Relaxed structures from a DFT study of B on F's site in AlF3 (R-3c)

They can include metastable forms and reference structures, such as a clean host or a free molecule. Learned potentials proposed many of the starting structures, and made any amorphous part.

A periodic cell (16 Al, 1 B and 47 F atoms, charge +2), relaxed in DD-RSH-CAM with forces of up to 0.21 eV/Å left:
64
Lattice="-4.884 -8.4593 0 -9.768 0 0 -4.884 -2.8198 -8.323" pbc="T T T"
Al -7.346 -7.066 -8.302
Al -4.919 -2.81 -8.296
F -14.203 -9.74 -7.567
F -11.769 -5.611 -7.494
F -11.187 -8.025 -7.279
F -8.701 -7.573 -7.267
F -13.54 -7.271 -7.328
F -7.168 -5.634 -7.283
F -6.293 -3.306 -7.298
F -9.518 -9.91 -7.2
F -15.983 -8.026 -7.211
F -13.567 -3.791 -7.154
F -8.799 -3.651 -7.223
F -11.377 -2.903 -6.716
Al -14.464 -8.357 -6.392
Al -12.322 -4.588 -6.304
Al -9.822 -8.457 -6.212
Al -7.367 -4.236 -6.225
B -11.458 -2.151 -5.592
F -15.28 -9.827 -5.507
F -13.179 -8.882 -5.331
F -10.13 -7.006 -5.234
F -13.334 -5.336 -5.203
F -8.513 -5.124 -5.203
F -5.99 -4.791 -5.249
F -11.006 -4.683 -5.198
F -7.592 -2.827 -5.183
F -10.832 -9.418 -5.118
F -8.466 -8.855 -5.099
F -14.936 -7.187 -5.142
Al -9.811 -5.664 -4.13
Al -4.941 -5.685 -4.135
Al -7.353 -1.421 -4.137
Al -2.674 -1.374 -3.922
F -6.913 -8.391 -3.248
F -4.6 -4.17 -3.239
F -8.82 -1.862 -3.211
F -12.026 -8.478 -3.087
F -8.687 -6.6 -3.137
F -11.157 -6.159 -3.101
F -6.289 -6.004 -3.102
F -9.631 -4.211 -3.145
F -13.636 -6.569 -3.043
F -6.357 -2.381 -3.01
F -4.014 -1.765 -3.001
F -11.295 -2.303 -2.926
Al -7.278 -7.035 -2.137
Al -9.802 -2.818 -2.054
Al -12.251 -7.074 -2.047
Al -4.963 -2.884 -2.039
F -8.276 -8.184 -1.25
F -8.343 -3.321 -1.161
F -5.943 -7.501 -1.064
F -5.925 -3.976 -1.109
F -3.55 -3.336 -1.071
F -10.85 -7.617 -1.005
F -12.436 -5.677 -0.989
F -7.694 -5.741 -1.017
F -9.978 -1.426 -0.972
F -13.275 -8.004 -0.934
F -10.821 -3.77 -0.949
F -5.227 -1.482 -0.871
Al -9.557 -8.413 -0.189
Al -7.298 -4.299 -0.118

A periodic cell (16 Al, 1 B and 47 F atoms, charge +1, net moment 1 μB), relaxed in DD-RSH-CAM:
64
Lattice="-4.884 -8.4593 0 -9.768 0 0 -4.884 -2.8198 -8.323" pbc="T T T"
Al -14.675 -11.226 -8.256
F -11.805 -5.656 -7.397
F -14.29 -9.869 -7.27
F -15.999 -8.044 -7.339
F -11.098 -8.014 -7.335
F -8.671 -7.533 -7.292
F -7.067 -5.655 -7.285
F -13.549 -3.822 -7.349
F -8.684 -3.757 -7.289
F -6.224 -3.308 -7.275
F -9.459 -9.907 -7.231
F -13.555 -7.521 -7.235
F -11.144 -3.207 -7.135
Al -14.682 -8.529 -6.26
Al -12.221 -4.36 -6.318
Al -7.327 -4.231 -6.254
Al -9.764 -8.456 -6.249
F -13.348 -5.565 -5.444
F -15.81 -9.537 -5.264
F -10.877 -9.369 -5.212
F -15.148 -7.227 -5.18
F -10.034 -7.037 -5.225
F -8.412 -5.15 -5.209
F -10.909 -4.752 -5.184
F -5.925 -4.744 -5.215
F -7.554 -2.829 -5.193
F -13.355 -8.936 -5.149
F -8.43 -8.897 -5.146
B -13.044 -3.255 -4.584
Al -14.679 -5.847 -4.318
Al -12.207 -9.867 -4.163
Al -9.755 -5.645 -4.162
Al -7.332 -9.749 -4.06
F -4.076 -3.889 -3.701
F -8.62 -6.56 -3.154
F -13.549 -6.504 -3.17
F -6.127 -2.351 -3.154
F -11.941 -8.469 -3.095
F -6.915 -8.336 -3.14
F -11.087 -6.146 -3.105
F -6.143 -5.983 -3.074
F -9.528 -4.221 -3.127
F -11.124 -2.287 -3.07
F -8.627 -1.918 -3.095
F -3.821 -1.559 -2.808
Al -12.202 -7.04 -2.072
Al -7.315 -7.01 -2.055
Al -9.757 -2.817 -2.064
Al -4.925 -2.596 -1.918
F -5.954 -3.797 -1.168
F -13.323 -7.953 -1.066
F -8.45 -7.998 -1.066
F -12.509 -5.607 -1.086
F -3.572 -3.286 -1.074
F -10.035 -1.387 -1.055
F -10.883 -7.482 -0.973
F -5.988 -7.479 -0.992
F -7.649 -5.635 -1.04
F -10.869 -3.741 -1.04
F -8.413 -3.296 -1.018
F -5.363 -1.37 -0.846
Al -4.882 -8.455 -0.003
Al -7.326 -4.261 -0.017
Al -12.208 -4.242 -0.009

A periodic cell (16 Al, 1 B and 47 F atoms), relaxed in DD-RSH-CAM with forces of up to 0.24 eV/Å left:
64
Lattice="-4.884 -8.4593 0 -9.768 0 0 -4.884 -2.8198 -8.323" pbc="T T T"
Al -9.81 -2.81 -8.26
F -11.815 -5.674 -7.386
F -13.58 -3.898 -7.434
F -14.372 -9.872 -7.261
F -16.018 -8.002 -7.297
F -11.094 -8.033 -7.344
F -13.562 -7.545 -7.263
F -8.69 -7.511 -7.326
F -7.07 -5.632 -7.316
F -8.687 -3.751 -7.263
F -6.235 -3.281 -7.288
F -9.429 -9.916 -7.222
F -11.172 -3.252 -7.191
Al -9.75 -8.445 -6.251
Al -12.286 -4.38 -6.272
Al -7.316 -4.228 -6.258
Al -14.7 -8.502 -6.221
F -13.305 -5.679 -5.426
F -5.911 -4.73 -5.265
F -15.806 -9.485 -5.223
F -10.856 -9.38 -5.219
F -13.332 -8.94 -5.173
F -8.415 -8.776 -5.155
F -10.064 -7.031 -5.234
F -8.374 -5.171 -5.203
F -10.844 -4.754 -5.218
F -7.556 -2.829 -5.195
F -15.104 -7.173 -5.131
B -12.965 -3.146 -4.736
Al -14.62 -5.728 -4.276
Al -12.2 -9.862 -4.173
Al -9.752 -5.638 -4.177
Al -7.407 -9.774 -4.04
F -4.212 -3.93 -3.638
F -6.161 -2.34 -3.16
F -11.94 -8.453 -3.125
F -6.929 -8.341 -3.121
F -8.633 -6.559 -3.148
F -13.548 -6.493 -3.113
F -11.087 -6.127 -3.107
F -6.149 -5.955 -3.073
F -9.508 -4.217 -3.134
F -8.628 -1.901 -3.106
F -11.112 -2.278 -3.036
F -3.859 -1.474 -2.755
Al -12.194 -7.042 -2.081
Al -7.305 -7.008 -2.063
Al -9.756 -2.807 -2.074
Al -4.88 -2.667 -2.015
F -5.933 -3.825 -1.187
F -13.31 -7.959 -1.068
F -12.468 -5.629 -1.056
F -7.643 -5.625 -1.052
F -3.53 -3.316 -1.113
F -10.055 -1.375 -1.076
F -8.436 -7.971 -1.027
F -10.87 -7.526 -1.015
F -5.967 -7.458 -0.992
F -10.834 -3.758 -1.028
F -8.399 -3.286 -1.037
F -5.303 -1.445 -0.859
Al -7.315 -4.254 -0.023
Al -12.199 -4.232 -0.016
Al -9.756 -0.003 -0.008

A periodic cell (16 Al, 1 B and 47 F atoms, charge -1, net moment 1 μB), relaxed in DD-RSH-CAM with forces of up to 0.11 eV/Å left:
64
Lattice="-4.884 -8.4593 0 -9.768 0 0 -4.884 -2.8198 -8.323" pbc="T T T"
Al -17.09 -7.051 -8.322
Al -9.792 -2.838 -8.303
F -13.581 -4.02 -7.604
F -14.397 -9.871 -7.274
F -11.116 -8.064 -7.331
F -16.021 -7.995 -7.282
F -13.576 -7.524 -7.267
F -8.715 -7.511 -7.337
F -11.852 -5.706 -7.317
F -7.053 -5.644 -7.279
F -8.661 -3.748 -7.271
F -11.149 -3.297 -7.315
F -6.217 -3.301 -7.277
F -9.414 -9.912 -7.238
Al -12.297 -4.315 -6.299
Al -14.677 -8.468 -6.211
Al -9.746 -8.444 -6.235
Al -7.307 -4.234 -6.236
F -10.136 -7.006 -5.255
F -13.262 -5.512 -5.251
F -15.728 -9.391 -5.177
F -10.839 -9.37 -5.197
F -13.281 -8.924 -5.203
F -8.378 -8.584 -5.153
F -15.02 -7.091 -5.151
F -8.396 -5.173 -5.199
F -10.844 -4.706 -5.227
F -5.955 -4.728 -5.206
B -13.049 -2.819 -5.202
F -7.563 -2.818 -5.203
Al -12.191 -9.864 -4.168
Al -14.63 -5.654 -4.169
Al -9.793 -5.631 -4.193
Al -7.414 -9.783 -4.105
F -4.529 -4.187 -3.165
F -11.937 -8.456 -3.123
F -6.968 -8.392 -3.086
F -13.598 -6.589 -3.068
F -8.691 -6.574 -3.138
F -11.137 -6.104 -3.123
F -6.232 -6.035 -3.073
F -9.513 -4.229 -3.127
F -11.148 -2.342 -3.09
F -6.217 -2.339 -3.128
F -8.662 -1.893 -3.134
F -3.814 -1.618 -2.8
Al -12.206 -7.047 -2.082
Al -7.329 -7.029 -2.068
Al -9.793 -2.8 -2.101
Al -4.871 -2.791 -2.068
F -13.298 -7.969 -1.051
F -10.845 -7.522 -1.058
F -5.978 -3.82 -1.106
F -10.124 -1.347 -1.15
F -8.428 -7.989 -1.031
F -5.978 -7.458 -0.975
F -12.463 -5.638 -1.042
F -7.67 -5.638 -1.041
F -10.845 -3.754 -1.022
F -8.428 -3.289 -1.05
F -3.531 -3.308 -1.028
F -5.241 -1.47 -0.932
Al -7.33 -4.249 -0.012
Al -9.755 -0.028 -0.013

A periodic cell (16 Al, 1 B and 47 F atoms, charge -2), relaxed in DD-RSH-CAM with forces of up to 0.15 eV/Å left:
64
Lattice="-4.884 -8.4593 0 -9.768 0 0 -4.884 -2.8198 -8.323" pbc="T T T"
Al -12.175 -7.07 -8.275
Al -17.078 -7.041 -8.301
Al -9.748 -2.833 -8.312
Al -14.374 -2.746 -7.902
F -9.705 -9.453 -7.763
F -13.691 -4.368 -7.593
F -14.336 -9.868 -7.282
F -15.994 -8.001 -7.276
F -13.605 -7.478 -7.27
F -11.824 -5.652 -7.284
F -6.981 -5.614 -7.285
F -8.62 -3.753 -7.291
F -11.085 -3.31 -7.327
F -8.638 -7.431 -7.233
F -6.162 -3.247 -7.172
F -11.195 -7.925 -7.131
Al -12.338 -4.228 -6.303
Al -9.54 -8.625 -6.177
Al -14.63 -8.46 -6.23
Al -7.287 -4.23 -6.227
B -13.205 -2.362 -5.878
F -15.677 -9.407 -5.216
F -13.242 -8.909 -5.207
F -14.941 -7.081 -5.156
F -10.128 -7.031 -5.175
F -13.297 -5.298 -5.167
F -8.42 -5.155 -5.22
F -10.91 -4.672 -5.174
F -7.572 -2.815 -5.198
F -10.796 -9.401 -5.122
F -5.966 -4.72 -5.149
F -8.231 -8.289 -4.989
Al -7.428 -9.806 -4.259
Al -9.805 -5.659 -4.178
Al -14.639 -5.675 -4.12
Al -7.304 -1.409 -4.149
F -11.184 -2.422 -3.224
F -8.682 -1.908 -3.18
F -11.944 -8.485 -3.063
F -6.997 -8.516 -3.066
F -8.662 -6.542 -3.071
F -11.15 -6.124 -3.069
F -6.227 -6.102 -3.089
F -9.521 -4.241 -3.143
F -4.57 -4.231 -3.116
F -6.255 -2.387 -3.094
F -13.586 -6.625 -3.041
F -3.853 -1.802 -3.033
Al -9.816 -2.806 -2.115
Al -4.875 -2.825 -2.06
Al -12.215 -7.075 -2.014
Al -7.268 -7.113 -2.038
F -10.111 -1.444 -1.173
F -5.975 -7.648 -1.064
F -10.865 -3.818 -1.059
F -8.393 -3.378 -1.095
F -8.434 -8.026 -1.049
F -10.813 -7.498 -1.026
F -12.494 -5.654 -0.995
F -7.549 -5.699 -0.964
F -5.933 -3.808 -1.042
F -3.51 -3.284 -1.023
F -5.18 -1.436 -1.006
F -13.197 -8.055 -0.914

A periodic cell (16 Al, 1 B and 47 F atoms, charge -3, net moment 1 μB), relaxed in DD-RSH-CAM with forces of up to 0.11 eV/Å left:
64
Lattice="-4.884 -8.4593 0 -9.768 0 0 -4.884 -2.8198 -8.323" pbc="T T T"
Al -17.087 -7.082 -8.285
Al -12.256 -7.029 -8.316
F -9.892 -9.49 -7.597
F -13.696 -4.345 -7.599
Al -14.21 -2.678 -7.595
F -13.74 -7.412 -7.351
F -14.313 -9.868 -7.281
F -16.021 -8.062 -7.261
F -6.985 -5.658 -7.272
F -11.867 -5.618 -7.292
F -8.557 -3.748 -7.345
F -10.988 -3.38 -7.309
F -11.424 -7.929 -7.201
F -8.619 -7.553 -7.225
F -6.118 -3.274 -7.222
Al -12.319 -4.175 -6.271
Al -7.246 -4.221 -6.264
Al -14.613 -8.453 -6.241
Al -9.289 -8.844 -6.05
B -13.15 -2.32 -5.833
F -7.521 -2.783 -5.261
F -13.187 -8.865 -5.242
F -14.924 -7.06 -5.187
F -10.064 -7.05 -5.227
F -8.41 -5.111 -5.235
F -10.906 -4.69 -5.161
F -5.94 -4.707 -5.186
F -15.555 -9.391 -5.129
F -13.269 -5.301 -5.15
F -10.754 -9.335 -5.049
F -8.074 -8.224 -4.94
Al -7.349 -9.843 -4.251
Al -12.171 -9.863 -4.174
Al -9.809 -5.701 -4.211
Al -14.636 -5.663 -4.14
F -11.184 -2.526 -3.279
F -8.691 -1.971 -3.272
F -6.291 -6.077 -3.207
F -8.694 -6.595 -3.123
F -11.172 -6.197 -3.092
F -9.525 -4.311 -3.129
F -4.581 -4.257 -3.087
F -6.247 -2.389 -3.11
F -6.975 -8.568 -3.016
F -12.019 -8.531 -3.002
F -13.622 -6.642 -3.04
F -3.807 -1.828 -2.978
Al -9.834 -2.84 -2.155
Al -7.291 -7.078 -2.093
Al -4.873 -2.83 -2.061
Al -12.265 -7.103 -1.989
F -10.186 -1.48 -1.289
F -5.975 -7.453 -1.168
F -8.447 -7.987 -1.07
F -7.668 -5.615 -1.093
F -10.878 -3.862 -1.058
F -5.972 -3.774 -1.059
F -8.413 -3.304 -1.135
F -10.845 -7.512 -1.006
F -12.515 -5.657 -1.019
F -3.541 -3.314 -0.975
F -5.17 -1.423 -1.028
F -13.248 -8.002 -0.824
Al -4.843 -0.009 -0.001

A periodic cell (16 Al, 1 B and 47 F atoms, charge -4), relaxed in DD-RSH-CAM with forces of up to 0.12 eV/Å left:
64
Lattice="-4.884 -8.4593 0 -9.768 0 0 -4.884 -2.8198 -8.323" pbc="T T T"
Al -7.359 -7.115 -8.25
F -9.942 -9.631 -7.594
F -13.673 -4.433 -7.618
Al -14.132 -2.773 -7.494
F -13.753 -7.405 -7.361
F -8.505 -3.733 -7.383
F -14.308 -9.871 -7.271
F -16.013 -8.062 -7.262
F -11.455 -8.007 -7.303
F -10.889 -3.487 -7.307
F -6.1 -3.377 -7.293
F -8.642 -7.659 -7.212
F -11.836 -5.664 -7.234
F -7.05 -5.71 -7.213
Al -7.227 -4.213 -6.269
Al -14.614 -8.449 -6.239
Al -12.278 -4.172 -6.224
Al -9.182 -9.121 -6.09
B -13.112 -2.399 -5.823
F -13.176 -8.839 -5.252
F -7.466 -2.734 -5.311
F -14.928 -7.042 -5.208
F -10.195 -6.854 -5.218
F -8.412 -5.015 -5.198
F -5.921 -4.706 -5.204
F -15.529 -9.339 -5.082
F -10.746 -9.242 -5.077
F -13.214 -5.375 -5.117
F -10.906 -4.549 -5.068
F -8.269 -8.271 -4.884
Al -17.129 -9.888 -4.289
Al -12.125 -9.828 -4.207
Al -14.621 -5.654 -4.152
Al -9.843 -5.628 -4.175
F -6.327 -6.043 -3.279
F -11.15 -2.511 -3.279
F -8.645 -1.97 -3.289
F -6.995 -8.542 -3.062
F -8.725 -6.573 -3.142
F -9.509 -4.29 -3.058
F -4.581 -4.278 -3.058
F -6.205 -2.362 -3.146
F -11.995 -8.51 -3.017
F -13.648 -6.658 -3.029
F -11.197 -6.14 -3.019
F -3.736 -1.854 -2.909
Al -7.318 -7.046 -2.151
Al -9.83 -2.803 -2.142
Al -4.864 -2.828 -2.069
Al -12.287 -7.113 -1.969
F -5.979 -7.349 -1.26
F -10.182 -1.428 -1.316
F -7.72 -5.564 -1.162
F -8.45 -7.952 -1.086
F -6.007 -3.734 -1.083
F -8.424 -3.259 -1.119
F -5.158 -1.404 -1.062
F -10.854 -7.516 -0.983
F -12.537 -5.666 -1.005
F -10.918 -3.814 -1.027
F -13.255 -8.048 -0.855
F -3.59 -3.341 -0.921
Al -7.386 -4.196 -0.003
Al -4.829 -0.007 -0.006

A periodic cell (16 Al, 1 B and 47 F atoms, charge -2, net moment 2 μB), relaxed in DD-RSH-CAM with forces of up to 0.14 eV/Å left:
64
Lattice="-4.884 -8.4593 0 -9.768 0 0 -4.884 -2.8198 -8.323" pbc="T T T"
Al -7.326 -7.02 -8.31
F -13.597 -4.53 -7.576
Al -14.102 -2.856 -7.544
F -9.566 -9.598 -7.375
F -14.373 -9.872 -7.282
F -16.047 -7.987 -7.257
F -11.22 -8.019 -7.267
F -13.617 -7.484 -7.309
F -8.752 -7.326 -7.302
F -11.724 -5.779 -7.265
F -6.99 -5.62 -7.277
F -8.524 -3.708 -7.34
F -10.99 -3.464 -7.321
F -6.034 -3.288 -7.185
Al -12.254 -4.379 -6.305
Al -14.656 -8.457 -6.238
Al -9.793 -8.316 -6.224
Al -7.23 -4.207 -6.244
B -13.09 -2.633 -5.684
F -15.663 -9.367 -5.171
F -13.24 -8.887 -5.23
F -8.428 -8.489 -5.161
F -14.945 -7.071 -5.175
F -10.205 -6.909 -5.238
F -13.204 -5.451 -5.15
F -8.424 -5.097 -5.222
F -5.921 -4.728 -5.186
F -7.516 -2.779 -5.24
F -10.826 -9.29 -5.126
F -10.893 -4.632 -5.129
Al -7.424 -9.867 -4.257
Al -12.196 -9.849 -4.157
Al -14.616 -5.674 -4.131
Al -9.812 -5.598 -4.134
F -7.049 -8.453 -3.174
F -8.698 -6.568 -3.164
F -6.281 -6.04 -3.178
F -11.187 -2.414 -3.19
F -8.695 -1.921 -3.226
F -9.518 -4.232 -3.092
F -4.545 -4.238 -3.125
F -6.244 -2.367 -3.128
F -12.004 -8.494 -3.017
F -13.633 -6.645 -2.986
F -11.169 -6.145 -3.05
F -3.844 -1.735 -2.986
Al -7.288 -7.071 -2.103
Al -9.829 -2.763 -2.103
Al -4.862 -2.816 -2.1
Al -12.267 -7.093 -1.954
F -10.113 -1.411 -1.183
F -8.455 -7.99 -1.097
F -5.996 -7.399 -1.115
F -7.692 -5.626 -1.08
F -5.944 -3.816 -1.091
F -8.38 -3.3 -1.12
F -3.497 -3.272 -1.056
F -10.848 -7.521 -0.996
F -12.521 -5.647 -0.97
F -10.853 -3.809 -1.035
F -5.172 -1.449 -1.018
F -13.212 -8.049 -0.763
Al -7.342 -4.25 -0.05
Al -4.844 -0.026 -0.005

A periodic cell (16 Al, 1 B and 47 F atoms, charge +4), relaxed in DD-RSH-CAM with forces of up to 0.17 eV/Å left:
64
Lattice="-4.884 -8.4593 0 -9.768 0 0 -4.884 -2.8198 -8.323" pbc="T T T"
F -15.75 -8.066 -7.374
F -10.909 -7.957 -7.362
F -11.758 -5.678 -7.444
F -6.761 -5.673 -7.39
F -8.641 -3.966 -7.351
F -9.401 -9.862 -7.325
F -13.43 -3.652 -7.252
F -10.971 -3.258 -7.182
F -13.043 -9.958 -7.055
F -8.39 -7.45 -7.113
F -13.374 -7.535 -7.045
F -6.458 -3.002 -7.003
Al -12.097 -4.428 -6.388
B -12.101 -10.519 -6.319
Al -9.568 -8.39 -6.336
Al -7.371 -4.59 -6.252
Al -14.621 -8.256 -6.066
F -11.28 -9.66 -5.59
F -15.775 -9.409 -5.296
F -8.445 -5.394 -5.25
F -13.29 -5.06 -5.284
F -7.8 -2.836 -5.298
F -8.462 -9.187 -5.176
F -10.867 -4.739 -5.195
F -6.031 -4.644 -5.162
F -10.044 -7.23 -5.107
F -15.031 -6.931 -5.112
F -13.415 -8.89 -4.881
Al -9.75 -5.678 -4.095
Al -4.833 -5.574 -4.092
Al -7.231 -9.679 -4.002
Al -12.254 -9.711 -3.827
F -6.138 -2.316 -3.312
F -13.445 -6.557 -3.161
F -9.373 -4.167 -3.222
F -4.438 -4.167 -3.194
F -11.016 -2.298 -3.207
F -11.636 -8.33 -3.11
F -6.882 -8.305 -3.119
F -8.634 -6.585 -3.072
F -3.652 -1.878 -3.056
F -11.05 -5.976 -3.001
F -6.155 -5.987 -2.98
F -8.595 -1.82 -2.843
Al -4.821 -2.895 -2.108
Al -12.092 -6.964 -2.046
Al -7.269 -6.994 -2.021
Al -9.748 -2.879 -2.038
F -13.136 -8.091 -1.183
F -10.885 -3.865 -1.207
F -6.013 -3.854 -1.23
F -8.361 -8.122 -1.051
F -5.292 -1.519 -1.134
F -5.912 -7.548 -0.964
F -10.739 -7.481 -0.898
F -12.53 -5.714 -0.928
F -7.657 -5.739 -0.902
F -8.476 -3.397 -0.935
F -3.544 -3.33 -0.95
F -10.051 -1.454 -0.881
Al -14.425 -8.418 -0.128
Al -12.091 -4.282 -0.051
Al -4.849 -0.23 -0.145
Al -7.261 -4.298 -0.041

A periodic cell (16 Al and 48 F atoms), relaxed in DD-RSH-CAM with forces of up to 0.14 eV/Å left:
64
Lattice="-4.884 -8.4593 0 -9.768 0 0 -4.884 -2.8198 -8.323" pbc="T T T"
F -14.383 -9.865 -7.288
F -9.53 -9.872 -7.277
F -16.025 -7.994 -7.293
F -11.143 -7.984 -7.28
F -13.589 -7.51 -7.303
F -8.704 -7.532 -7.312
F -11.95 -5.63 -7.288
F -7.082 -5.647 -7.27
F -13.582 -3.763 -7.297
F -8.697 -3.758 -7.295
F -11.139 -3.285 -7.298
F -6.254 -3.304 -7.313
Al -14.663 -8.451 -6.252
Al -12.224 -4.219 -6.252
Al -7.337 -4.22 -6.252
Al -9.78 -8.457 -6.249
F -15.74 -9.393 -5.202
F -10.857 -9.369 -5.182
F -13.3 -8.908 -5.212
F -8.413 -8.909 -5.214
F -14.938 -7.038 -5.217
F -10.029 -7.027 -5.238
F -13.301 -5.163 -5.207
F -8.417 -5.138 -5.19
F -10.863 -4.683 -5.213
F -5.977 -4.684 -5.212
F -12.493 -2.811 -5.212
F -7.596 -2.795 -5.234
Al -12.223 -9.861 -4.171
Al -7.339 -9.862 -4.173
Al -9.78 -5.633 -4.175
Al -4.896 -5.631 -4.172
F -8.703 -1.894 -3.153
F -11.967 -8.467 -3.107
F -7.067 -8.456 -3.128
F -13.584 -6.579 -3.132
F -8.693 -6.574 -3.13
F -11.139 -6.12 -3.149
F -6.257 -6.1 -3.139
F -9.53 -4.235 -3.112
F -4.623 -4.227 -3.121
F -6.26 -2.351 -3.129
F -11.147 -2.35 -3.127
F -3.817 -1.867 -3.137
Al -12.222 -7.039 -2.09
Al -7.334 -7.042 -2.09
Al -9.782 -2.808 -2.088
Al -4.896 -2.811 -2.09
F -10.859 -7.503 -1.051
F -5.972 -7.508 -1.055
F -12.477 -5.614 -1.072
F -7.61 -5.625 -1.057
F -8.415 -3.28 -1.055
F -10.034 -1.384 -1.068
F -5.169 -1.397 -1.055
F -13.3 -7.96 -1.03
F -8.42 -7.978 -1.047
F -5.973 -3.752 -1.043
F -10.857 -3.735 -1.024
F -3.536 -3.271 -1.046
Al -9.779 -8.45 -0.011
Al -4.893 -8.45 -0.009
Al -7.335 -4.222 -0.007
Al -2.455 -4.223 -0.008

A periodic cell (16 Al, 1 B and 47 F atoms, charge -2), relaxed in HSE06 with forces of up to 0.19 eV/Å left:
64
Lattice="-4.884 -8.4593 0 -9.768 0 0 -4.884 -2.8198 -8.323" pbc="T T T"
Al -7.327 -7.007 -8.313
Al -9.733 -2.845 -8.32
F -9.482 -9.462 -7.545
F -13.699 -4.54 -7.522
Al -14.154 -2.798 -7.542
F -14.225 -9.861 -7.295
F -16.114 -8.098 -7.269
F -13.689 -7.383 -7.309
F -8.8 -7.171 -7.294
F -11.661 -5.723 -7.302
F -6.851 -5.617 -7.279
F -8.622 -3.846 -7.308
F -11.088 -3.268 -7.305
F -11.295 -8.057 -7.213
F -6.14 -3.149 -7.19
Al -14.663 -8.461 -6.247
Al -9.759 -8.331 -6.231
Al -12.241 -4.4 -6.226
Al -7.232 -4.216 -6.237
B -13.087 -2.657 -5.707
F -15.638 -9.508 -5.229
F -10.772 -9.412 -5.151
F -13.208 -8.787 -5.215
F -8.332 -8.38 -5.188
F -15.086 -7.086 -5.173
F -10.28 -6.966 -5.186
F -8.308 -5.235 -5.183
F -10.753 -4.609 -5.173
F -5.818 -4.608 -5.195
F -7.652 -2.792 -5.228
F -13.152 -5.586 -5.122
Al -7.446 -9.876 -4.272
Al -12.202 -9.847 -4.16
Al -14.623 -5.701 -4.122
Al -9.777 -5.628 -4.117
F -6.955 -8.478 -3.186
F -6.345 -5.952 -3.178
F -11.247 -2.509 -3.194
F -8.758 -1.8 -3.207
F -8.755 -6.681 -3.109
F -11.221 -6.043 -3.05
F -9.4 -4.228 -3.101
F -4.436 -4.237 -3.141
F -6.307 -2.476 -3.133
F -11.873 -8.491 -3.022
F -13.695 -6.753 -2.981
F -3.933 -1.667 -3.032
Al -7.279 -7.093 -2.088
Al -9.842 -2.76 -2.095
Al -4.875 -2.823 -2.091
Al -12.26 -7.087 -1.955
F -10.253 -1.424 -1.158
F -8.377 -8.126 -1.077
F -5.929 -7.348 -1.128
F -5.883 -3.928 -1.085
F -8.319 -3.216 -1.134
F -3.432 -3.156 -1.074
F -10.772 -7.406 -1.005
F -12.634 -5.624 -0.989
F -7.776 -5.65 -1.05
F -10.793 -3.919 -1.041
F -5.301 -1.456 -1.007
F -13.151 -8.128 -0.773
Al -7.349 -4.243 -0.039

A periodic cell (16 Al, 1 B and 47 F atoms, charge +2), relaxed in HSE06 with forces of up to 0.33 eV/Å left:
64
Lattice="-4.884 -8.4593 0 -9.768 0 0 -4.884 -2.8198 -8.323" pbc="T T T"
Al -12.163 -7.06 -8.264
F -8.826 -7.402 -7.371
F -13.836 -3.936 -7.355
F -11.34 -3.236 -7.438
F -6.4 -3.15 -7.371
F -14.373 -9.891 -7.258
F -11.247 -8.176 -7.271
F -16.11 -8.065 -7.315
F -13.644 -7.372 -7.272
F -6.99 -5.622 -7.321
F -9.364 -9.907 -7.178
F -11.704 -5.686 -7.169
F -8.858 -3.893 -7.23
Al -12.442 -4.273 -6.442
Al -14.696 -8.434 -6.284
Al -9.822 -8.404 -6.269
Al -7.353 -4.22 -6.273
F -13.317 -5.369 -5.306
F -5.906 -4.58 -5.265
F -15.84 -9.56 -5.213
F -10.797 -9.42 -5.156
F -13.337 -8.852 -5.196
F -8.367 -8.631 -5.226
F -15.162 -7.107 -5.17
F -10.168 -6.914 -5.248
F -7.727 -2.81 -5.23
F -8.256 -5.317 -5.109
F -10.33 -4.183 -4.937
B -11.479 -3.496 -4.77
Al -12.246 -9.865 -4.186
Al -4.95 -5.652 -4.187
Al -7.428 -9.5 -4.113
Al -9.587 -5.742 -4.02
F -11.421 -2.801 -3.572
F -3.865 -1.765 -3.283
F -11.155 -5.955 -3.191
F -4.502 -4.206 -3.198
F -8.855 -1.878 -3.181
F -11.911 -8.468 -3.119
F -8.71 -6.894 -3.07
F -13.652 -6.655 -3.145
F -6.363 -5.97 -3.107
F -6.354 -2.458 -3.12
F -6.785 -8.468 -2.94
F -9.216 -4.345 -2.875
Al -12.234 -7.031 -2.103
Al -4.919 -2.84 -2.116
Al -7.305 -6.982 -1.958
Al -9.562 -2.858 -1.906
F -10.21 -1.363 -1.174
F -10.779 -7.399 -1.109
F -12.587 -5.595 -1.103
F -10.789 -3.785 -1.077
F -3.443 -3.146 -1.149
F -5.24 -1.393 -1.125
F -13.268 -8.057 -1.019
F -5.871 -7.23 -0.978
F -7.8 -5.561 -1.027
F -5.882 -3.891 -1.019
F -8.298 -8.072 -0.942
F -8.206 -3.015 -0.87
Al -4.957 -8.393 -0.032
Al -2.487 -4.2 -0.039
Al -4.923 -0.009 -0.026
